DFT results

## HfTaNbN₃ (space group P3m1)
DFT-PBEsol results
calculated bandgap: 0.0 eV

## BeCu₃O₄ (space group P4̄3m)
HSE03+SOC results
calculated bandgap: 0.0 eV

## Cd5Hg2STe6 (space group Cm), +1.2% biaxial strain in the (001) plane
DFT-HSE06 results
calculated bandgap: 1.0 eV

## B11 TiAu, +1% biaxial strain in the (001) plane
PBEsol+DMFT results
calculated bandgap: 0.0 eV

## LuInSe2 (space group R3m), on the lattice of ScInSe2
vdW-DF results
calculated bandgap: 0.3 eV

## Sn2Te (space group P63/mmc)
LDA (VWN) results
calculated bandgap: 0.0 eV

## CsIF (space group I4/mmm)
DFT-HSE06 results
calculated bandgap: 3.0 eV

## Pt₃S₃TeSe₂ (space group Cm), +1.6% biaxial strain in the (001) plane
DFT (LDA) results
calculated bandgap: 0.0 eV

## simple hexagonal Si (space group P6/mmm), started as Cmcm
DFT-HSE06 results
calculated bandgap: 0.0 eV
observed: Si (diamond cubic, Fd-3m): band gap 1.12 eV (300 K, absorptance spectroscopy with Tauc analysis)

## V₂MoSn (space group Ama2), +0.75% biaxial strain in the (010) plane
DFT-r2SCAN results
calculated bandgap: 0.0 eV

## Fe₂Ga₂S₅ (space group P6₃/mmc)
DFT-HSE06 results
calculated bandgap: 2.2 eV

## HfZrSi₄C₆ (space group Cm)
DFT-HSE06 results
calculated bandgap: 1.2 eV

## CdGa₄P₄Se (space group R3m), on the lattice of CdGa4As4Se
DFT-HSE06 results
calculated bandgap: 1.5 eV

## CO2 (space group Cmce), at 1 GPa
PBE0 results
calculated bandgap: 9.3 eV

## Al₄GeO₄ (space group Cmc2₁)
r2SCANh results
calculated bandgap: 3.6 eV

## YFeCd₅ (space group P4/mmm), +1.6% biaxial strain in the (110) plane, other dimensions held
DFT-HSE06 results
remark: not the ground state
calculated bandgap: 0.0 eV